Computed values

compound; space group; system; method; average volume per atom [Å3/atom]; experiment
fcc titanium; -; (111) plane strained biaxially by -0.8%; PBEsol; 16.5; unstrained Ti (P63/mmc): volume = 17.66 Å³/atom (diffraction)
PbCdSe2; R-3m; -; PET-OMat-S (machine-learned potential); 26.8; -
Ti3BPb; Pm-3m; -; PET-OMAD-S (machine-learned potential); 16.1; -
alpha-magnesium bismuthide; P-3m1; -; PBEsol; 27.5; -